Relaxed structures from a DFT study of Gd on Y's site in YOF (R-3m)

They can include metastable forms and reference structures, such as a clean host or a free molecule. Learned potentials proposed many of the starting structures, and made any amorphous part.

A periodic cell (F22GdO22Y21, charge +2), relaxed in r2SCAN with forces of up to 0.20 eV/Å left:
66
Lattice="7.5924 -6.5752 0 -7.5924 -2.1917 6.2998 -1.8981 -7.6711 -6.2998" pbc="T T T"
F 0.002 -8.762 -5.63
Y 3.983 -13.013 -4.844
Y 1.876 -9.859 -4.597
Y -1.936 -9.815 -4.575
O 3.807 -10.946 -4.052
O -0.058 -10.918 -4.049
O 1.903 -7.689 -4.004
O -1.909 -7.637 -4.042
O 2.685 -13.871 -3.352
O 0.026 -13.204 -2.384
O -3.936 -6.651 -2.396
O -5.756 -9.86 -2.32
O -1.878 -9.866 -2.273
O 1.856 -9.878 -2.331
O 5.646 -9.841 -2.3
O -0.007 -6.584 -2.297
Y 0.003 -10.994 -1.758
Y 3.739 -10.892 -1.785
Y 1.909 -7.663 -1.771
Y -0.058 -4.383 -1.759
Y -3.803 -10.969 -1.736
Gd -1.865 -7.725 -1.727
Y 5.673 -7.67 -1.741
Y -5.851 -7.772 -1.471
F -1.904 -12.068 -0.762
F -2.088 -5.548 -0.82
F -5.702 -12.108 -0.672
F 1.895 -12.098 -0.68
F -7.657 -8.796 -0.653
F 3.702 -8.814 -0.692
F -3.855 -8.744 -0.684
F 1.828 -5.506 -0.693
F 0.138 -8.669 -0.59
F -0.079 -2.155 -0.644
F -1.816 -14.174 0.605
F -0.032 -10.958 0.636
F -0.093 -4.397 0.626
F -3.792 -10.946 0.654
F -1.926 -7.691 0.669
F 5.509 -7.581 0.708
F 3.774 -4.559 0.726
F -3.8 -4.393 0.689
F -5.735 -7.693 0.768
F 2.367 -7.396 1.059
Y -1.895 -12.011 1.708
Y -3.788 -8.778 1.746
Y -0.018 -8.783 1.746
Y -5.743 -5.487 1.747
Y -1.955 -5.511 1.715
Y 1.74 -5.353 1.661
Y -3.772 -2.358 1.731
Y -7.59 -8.778 1.767
O -0.043 -6.571 2.219
O 1.872 -9.892 2.257
O -1.894 -9.849 2.292
O -7.632 -6.569 2.294
O -3.843 -6.583 2.286
O -1.873 -3.305 2.294
O -3.801 -8.765 4.013
O -0.011 -8.767 3.996
O -5.751 -5.483 4.024
O -1.933 -5.481 3.968
Y -3.842 -6.574 4.539
Y -0.015 -6.56 4.473
Y -5.741 -3.307 4.563
F -1.867 -7.627 5.53

A periodic cell (F44GdO44Y43, charge +2), relaxed in r2SCAN:
132
Lattice="-1.8981 -1.0959 12.5995 -11.3886 2.1917 -6.2998 3.7962 -10.9587 -6.2998" pbc="T T T"
O -7.569 -8.736 -10.349
O -5.68 -7.671 -8.602
O -7.6 -4.359 -8.602
Y -3.784 -8.763 -8.054
Y -5.7 -5.475 -8.056
Gd -7.54 -8.82 -8.048
F -7.76 -6.647 -7.121
F -1.947 -9.885 -6.979
F -3.801 -6.571 -6.994
F -9.496 -3.284 -7.003
F -5.76 -5.508 -5.676
F 0.005 -8.953 -5.558
F -7.595 -8.774 -5.628
F -3.808 -8.741 -5.615
F -9.503 -5.46 -5.638
F -1.893 -5.461 -5.637
F -7.594 -2.177 -5.622
F -9.481 1.098 -5.622
Y 2.12 -9.728 -4.837
Y -5.725 -9.86 -4.576
Y -2.028 -9.736 -4.596
Y -7.598 -6.563 -4.591
Y -3.821 -6.547 -4.587
Y 0.004 -6.546 -4.578
Y -9.477 -3.272 -4.56
Y -5.709 -3.285 -4.583
Y -7.593 0.006 -4.576
O -5.702 -7.667 -4.029
O 1.936 -7.659 -4.041
O -1.902 -7.622 -4.018
O -7.599 -4.38 -4.024
O -3.819 -4.388 -4.034
O -9.499 -1.082 -4.017
O -5.695 -1.094 -4.001
O 0.788 -10.571 -3.355
O -1.871 -9.921 -2.353
O 1.76 -9.935 -2.395
O -5.694 -9.859 -2.306
O -7.573 -6.557 -2.319
O -3.793 -6.583 -2.306
O -0.004 -6.569 -2.305
O -9.443 -3.253 -2.259
O -5.697 -3.286 -2.313
O -1.917 -3.29 -2.295
O -11.385 -0.014 -2.298
O -7.593 0.003 -2.311
O -3.79 0.005 -2.268
Y -5.689 -7.669 -1.755
Y -9.451 -7.646 -1.797
Y 1.876 -7.576 -1.753
Y -3.808 -4.396 -1.758
Y -5.682 -1.091 -1.769
Y -1.903 -1.11 -1.75
Y -1.9 -7.665 -1.741
Y -7.569 -4.38 -1.741
Y -0.02 -4.367 -1.735
Y -9.472 -1.09 -1.728
F -7.574 -8.768 -0.71
F -3.758 -8.779 -0.716
F 0.015 -8.804 -0.688
F -9.487 -5.46 -0.709
F -5.684 -5.472 -0.684
F -1.898 -5.497 -0.695
F -3.85 -2.232 -0.678
F -9.473 1.104 -0.693
F -0.063 -2.159 -0.648
F -7.418 -2.078 -0.569
F -9.377 -7.601 0.609
F -5.675 -7.679 0.665
F -1.866 -7.678 0.68
F -7.606 -4.367 0.669
F -3.763 -4.41 0.697
F 0.004 -4.384 0.672
F -9.501 -1.103 0.666
F -2.061 -1.006 0.727
F -0.019 -10.966 0.782
F -5.209 -0.818 1.056
Y -7.533 -8.761 1.717
Y -3.782 -8.77 1.724
Y -5.692 -5.508 1.719
Y -1.869 -5.516 1.741
Y -9.458 -5.423 1.72
Y -3.752 -2.368 1.718
Y -11.399 -2.182 1.735
Y 0.018 -2.199 1.724
Y 0.005 -8.742 1.759
Y -7.606 -2.195 1.756
O -7.614 0.009 2.244
O -5.677 -9.859 2.284
O -1.9 -9.861 2.301
O 1.905 -9.855 2.264
O -7.589 -6.569 2.282
O -3.782 -6.586 2.287
O 0.029 -6.56 2.312
O -9.487 -3.256 2.302
O -5.699 -3.316 2.251
O -1.861 -3.32 2.304
O -11.39 -0.001 2.292
O -3.789 -8.768 4.009
O 0.007 -8.754 4.006
O -5.697 -5.49 3.996
O -1.895 -5.499 4.026
O -11.413 -2.178 4.02
O -7.582 -2.181 4.004
O -3.847 -2.154 3.962
Y -1.904 -9.851 4.55
Y -7.622 0.004 4.546
Y -3.798 -6.58 4.562
Y 0.024 -6.563 4.582
Y -9.498 -3.264 4.575
Y -5.717 -3.319 4.553
Y -1.898 -3.304 4.575
Y -11.389 0.009 4.57
Y -3.944 -0.086 4.847
F 0.056 -10.923 5.539
F -7.597 -4.383 5.598
F -3.8 -4.354 5.587
F -0.014 -4.374 5.608
F -9.484 -1.085 5.599
F -1.941 -1.079 5.617
F -1.884 -7.737 5.658
F -5.746 -1.121 5.674
F 0.008 -6.556 6.989
F -5.699 -3.293 6.98
F -1.907 -3.278 6.98
F -7.593 0.006 6.982
Y -3.809 -4.384 8.021
Y -5.714 -1.106 8.077
Y -1.888 -1.11 8.056
O -1.906 -5.477 8.586
O -3.804 -2.2 8.597
O -1.896 -1.097 10.304

A periodic cell (F22GdO22Y21, charge +3, atomic moments summing to 0.9 μB), relaxed in r2SCAN with forces of up to 0.58 eV/Å left:
66
Lattice="7.5924 -6.5752 0 -7.5924 -2.1917 6.2998 -1.8981 -7.6711 -6.2998" pbc="T T T"
F -0.013 -8.756 -5.594
Y 4.008 -12.993 -4.89
Y 1.873 -9.855 -4.589
Y -1.939 -9.814 -4.563
O -0.061 -10.93 -4.051
O 3.819 -10.969 -4.018
O 1.912 -7.689 -3.999
O -1.94 -7.613 -3.985
O 2.588 -13.91 -3.388
O -4.08 -6.729 -2.54
O 0.063 -13.229 -2.404
O -1.862 -9.877 -2.268
O 1.863 -9.867 -2.321
O -5.748 -9.83 -2.324
O 5.655 -9.816 -2.294
O 0.016 -6.582 -2.272
Y 0.022 -11.008 -1.765
Y 3.762 -10.816 -1.756
Y 1.93 -7.647 -1.768
Y 5.695 -7.65 -1.753
Y -0.057 -4.371 -1.762
Y -3.79 -10.972 -1.735
Gd -1.777 -7.76 -1.673
Y -5.906 -7.812 -1.404
F -2.163 -5.592 -0.899
F -1.881 -12.076 -0.772
F -5.711 -12.094 -0.668
F 1.95 -12.134 -0.716
F 3.727 -8.789 -0.686
F -3.844 -8.689 -0.71
F 1.844 -5.485 -0.691
F -7.683 -8.818 -0.626
F 0.134 -8.683 -0.599
F -0.077 -2.136 -0.631
F -1.815 -14.17 0.599
F 0 -10.972 0.627
F -0.13 -4.405 0.605
F -3.783 -10.946 0.652
F -1.911 -7.68 0.678
F 5.503 -7.551 0.747
F -3.794 -4.389 0.671
F -5.747 -7.704 0.793
F 3.792 -4.572 0.759
F 2.323 -7.42 1.037
Y 1.71 -5.351 1.627
Y -1.881 -12.003 1.71
Y 3.807 -8.947 1.719
Y -1.964 -5.507 1.727
Y -7.591 -8.784 1.8
Y -3.777 -8.776 1.753
Y 0.002 -8.781 1.751
Y -5.743 -5.491 1.754
O -0.047 -6.562 2.221
O 1.885 -9.899 2.27
O -1.877 -9.844 2.283
O -7.636 -6.575 2.297
O -3.845 -6.578 2.285
O -1.881 -3.296 2.298
O -3.787 -8.758 4.013
O 0.005 -8.756 3.992
O -5.758 -5.483 4.026
O -1.935 -5.472 3.972
Y -3.845 -6.565 4.532
Y -0.02 -6.553 4.459
Y -5.748 -3.322 4.569
F -1.859 -7.62 5.514

A periodic cell (F22GdO22Y21, charge +2), relaxed in HSE06 with forces of up to 0.40 eV/Å left:
66
Lattice="7.5924 -6.5752 0 -7.5924 -2.1917 6.2998 -1.8981 -7.6711 -6.2998" pbc="T T T"
F 0.003 -8.763 -5.626
Y 3.984 -13.012 -4.842
Y 1.875 -9.856 -4.59
Y -1.932 -9.823 -4.571
O -1.907 -7.638 -4.052
O -0.056 -10.925 -4.046
O 3.808 -10.948 -4.047
O 1.905 -7.689 -4.003
O 2.685 -13.866 -3.352
O 0.025 -13.212 -2.392
O -3.957 -6.652 -2.407
O -1.874 -9.88 -2.284
O 1.856 -9.879 -2.338
O 5.649 -9.837 -2.305
O 0.005 -6.575 -2.31
Y 0.006 -11.003 -1.768
Y 3.742 -10.88 -1.792
Y 1.912 -7.659 -1.785
Y 5.678 -7.668 -1.75
Y -0.052 -4.379 -1.767
Y -3.802 -10.975 -1.745
Gd -1.862 -7.722 -1.726
Y -5.852 -7.771 -1.47
F -1.902 -12.07 -0.768
F -2.089 -5.531 -0.819
F -5.7 -12.109 -0.678
F 1.895 -12.097 -0.684
F -7.652 -8.795 -0.661
F -3.863 -8.752 -0.685
F 3.701 -8.811 -0.701
F 1.83 -5.508 -0.698
F 0.153 -8.671 -0.588
F -0.078 -2.152 -0.647
F -1.823 -14.175 0.612
F -0.036 -10.959 0.64
F -0.093 -4.398 0.632
F -3.791 -10.949 0.66
F -1.928 -7.686 0.689
F 5.504 -7.582 0.715
F 3.772 -4.562 0.735
F -3.802 -4.39 0.696
F -5.737 -7.691 0.77
F 2.366 -7.398 1.068
Y -1.895 -12.012 1.719
Y -1.957 -5.509 1.729
Y 1.733 -5.356 1.663
Y -3.778 -2.365 1.735
Y -7.585 -8.775 1.77
Y -3.789 -8.776 1.754
Y -0.023 -8.786 1.758
Y -5.744 -5.487 1.756
O -0.044 -6.572 2.228
O -1.896 -9.851 2.298
O 1.868 -9.892 2.263
O -7.631 -6.567 2.299
O -3.845 -6.581 2.294
O -1.878 -3.302 2.299
O -3.797 -8.765 4.006
O -0.008 -8.765 3.99
O -5.748 -5.48 4.018
O -1.934 -5.482 3.966
O -3.859 -2.185 3.972
Y -3.841 -6.575 4.532
Y -0.02 -6.562 4.47
Y -5.741 -3.308 4.554
F -1.866 -7.628 5.533

A periodic cell (F22GdO22Y21, charge +2), relaxed in DD-RSH-CAM with forces of up to 0.36 eV/Å left:
66
Lattice="7.5924 -6.5752 0 -7.5924 -2.1917 6.2998 -1.8981 -7.6711 -6.2998" pbc="T T T"
F 0.006 -8.765 -5.626
Y 3.984 -13.013 -4.842
Y 1.876 -9.858 -4.596
Y -1.929 -9.826 -4.572
O -0.055 -10.926 -4.045
O 3.813 -10.946 -4.044
O 1.905 -7.689 -4.006
O -1.904 -7.638 -4.05
O 2.704 -13.852 -3.334
O 0.024 -13.21 -2.391
O -3.958 -6.651 -2.402
O -1.876 -9.875 -2.284
O 1.856 -9.88 -2.344
O 5.649 -9.834 -2.308
O 0.004 -6.573 -2.314
Y 0.003 -11.006 -1.77
Y 3.744 -10.878 -1.792
Y 1.907 -7.661 -1.793
Y -0.051 -4.377 -1.768
Y -3.801 -10.979 -1.743
Gd -1.862 -7.72 -1.723
Y 5.677 -7.669 -1.75
Y -5.847 -7.771 -1.475
F -1.902 -12.072 -0.775
F -2.087 -5.528 -0.822
F -5.697 -12.112 -0.679
F 1.888 -12.099 -0.684
F -7.644 -8.792 -0.663
F -3.867 -8.753 -0.682
F 3.695 -8.816 -0.707
F 1.831 -5.512 -0.696
F 0.153 -8.657 -0.582
F -0.078 -2.151 -0.648
F -1.83 -14.178 0.612
F -0.042 -10.957 0.64
F -0.086 -4.401 0.633
F -3.789 -10.949 0.66
F -1.933 -7.685 0.692
F 5.502 -7.584 0.717
F 3.775 -4.565 0.736
F -3.802 -4.39 0.702
F -5.742 -7.692 0.763
F 2.38 -7.392 1.093
Y -1.896 -12.01 1.714
Y -1.956 -5.511 1.73
Y 1.73 -5.354 1.661
Y -3.778 -2.373 1.732
Y -7.587 -8.775 1.764
Y -3.791 -8.777 1.752
Y -0.028 -8.788 1.759
Y -5.747 -5.487 1.754
O -0.046 -6.572 2.23
O 1.865 -9.895 2.265
O -1.897 -9.849 2.3
O -7.632 -6.566 2.298
O -3.847 -6.582 2.295
O -1.877 -3.307 2.301
O -3.801 -8.766 4.004
O -0.008 -8.765 3.989
O -5.751 -5.483 4.016
O -1.936 -5.484 3.963
O -3.86 -2.188 3.969
Y -3.842 -6.573 4.532
Y -0.019 -6.558 4.47
Y -5.738 -3.31 4.556
F -1.863 -7.628 5.535

A periodic cell (F22GdO22Y21, charge +1, net moment 1 μB), relaxed in HSE06 with forces of up to 0.10 eV/Å left:
66
Lattice="7.5924 -6.5752 0 -7.5924 -2.1917 6.2998 -1.8981 -7.6711 -6.2998" pbc="T T T"
F -0.029 -8.751 -5.646
Y 1.809 -9.807 -4.699
Y -1.922 -9.87 -4.568
Y 3.758 -13.184 -4.543
O -0.002 -10.938 -4.01
O -1.908 -7.67 -4.028
O 1.874 -7.665 -4.017
O 3.647 -10.868 -3.902
O 2.06 -9.948 -2.422
O 0 -13.155 -2.303
O -1.897 -9.901 -2.304
O 5.696 -9.881 -2.291
O -5.711 -9.848 -2.284
O -3.796 -6.556 -2.29
O 0.034 -6.553 -2.304
Y -3.801 -10.958 -1.751
Y -0.023 -11.015 -1.763
Y 1.939 -7.623 -1.766
Y -5.704 -7.67 -1.729
Gd -1.873 -7.691 -1.738
Y 5.699 -7.67 -1.737
Y 0.025 -4.372 -1.743
Y 3.883 -11 -1.606
F 0.151 -8.849 -0.804
F -1.881 -12.06 -0.692
F -5.703 -12.05 -0.715
F 1.888 -12.018 -0.683
F -3.809 -8.778 -0.679
F 3.776 -8.777 -0.682
F -7.643 -8.728 -0.66
F -1.868 -5.474 -0.653
F 1.923 -5.481 -0.704
F -0.014 -2.194 -0.695
F -3.794 -10.976 0.685
F -0.027 -10.946 0.691
F -5.703 -7.655 0.685
F -1.844 -7.709 0.687
F 1.891 -7.652 0.686
F 5.67 -7.663 0.696
F -3.791 -4.394 0.704
F 0.016 -4.382 0.697
F 3.812 -4.371 0.688
F -2.018 -14.172 0.786
Y -3.793 -8.764 1.73
Y 0.014 -8.763 1.749
Y -7.612 -8.736 1.742
Y -5.697 -5.478 1.746
Y 1.894 -5.48 1.736
Y -1.88 -12 1.758
Y 3.784 -8.76 1.755
Y -1.885 -5.485 1.765
O -1.897 -9.859 2.307
O 1.898 -9.864 2.286
O -7.597 -6.551 2.291
O -3.787 -6.584 2.283
O 0.004 -6.572 2.309
O 3.793 -6.571 2.308
O -1.913 -3.285 2.297
O -3.787 -8.765 3.99
O -0.003 -8.766 4
O -5.683 -5.478 3.995
O -1.9 -5.481 4.013
Y -3.787 -6.578 4.542
Y -5.708 -3.278 4.537
Y -0.01 -6.576 4.561
F -1.897 -7.678 5.615

A periodic cell (F22GdO22Y21, charge +1, net moment 1 μB), relaxed in DD-RSH-CAM:
66
Lattice="7.5924 -6.5752 0 -7.5924 -2.1917 6.2998 -1.8981 -7.6711 -6.2998" pbc="T T T"
F -0.005 -8.762 -5.641
Y 1.847 -9.832 -4.708
Y -1.909 -9.866 -4.572
Y 3.765 -13.139 -4.54
O 0.026 -10.936 -3.98
O -1.896 -7.672 -4.029
O 1.888 -7.691 -3.992
O 3.649 -10.871 -3.879
O -0.021 -13.174 -2.301
O -1.912 -9.917 -2.306
O 1.998 -9.911 -2.293
O 5.708 -9.877 -2.28
O -5.715 -9.85 -2.3
O -3.787 -6.575 -2.286
O 0.038 -6.529 -2.303
Y -3.816 -10.955 -1.758
Y -0.084 -11.051 -1.729
Y -5.704 -7.672 -1.733
Gd -1.868 -7.7 -1.738
Y 5.692 -7.667 -1.732
Y 1.933 -7.551 -1.74
Y 0.03 -4.349 -1.746
Y 3.908 -11.02 -1.633
F 0.185 -8.87 -0.841
F -1.898 -12.073 -0.699
F -5.702 -12.044 -0.707
F 1.876 -12.025 -0.693
F -3.816 -8.782 -0.677
F 3.768 -8.764 -0.698
F -7.639 -8.742 -0.669
F -1.863 -5.475 -0.652
F 1.924 -5.461 -0.704
F -0.004 -2.183 -0.691
F -3.8 -10.981 0.672
F -0.044 -10.948 0.691
F -5.705 -7.671 0.689
F -1.829 -7.728 0.68
F 5.675 -7.661 0.694
F 1.885 -7.636 0.685
F -3.79 -4.389 0.693
F 0.034 -4.372 0.703
F 3.807 -4.363 0.673
F -1.992 -14.19 0.769
Y -3.791 -8.774 1.729
Y 0.004 -8.773 1.748
Y 3.79 -8.753 1.737
Y -7.603 -8.738 1.736
Y -5.696 -5.48 1.733
Y 1.896 -5.478 1.745
Y -1.922 -12.032 1.773
Y -1.88 -5.479 1.753
O -1.909 -9.868 2.315
O 1.895 -9.858 2.281
O -7.601 -6.55 2.293
O -3.775 -6.585 2.268
O 0 -6.579 2.31
O 3.793 -6.562 2.307
O -1.911 -3.282 2.287
O -0.009 -8.776 3.987
O -3.788 -8.742 3.99
O -5.679 -5.464 3.986
O -1.903 -5.469 3.998
Y -3.781 -6.562 4.532
Y -5.709 -3.274 4.537
Y -0.025 -6.594 4.562
F -1.896 -7.67 5.606
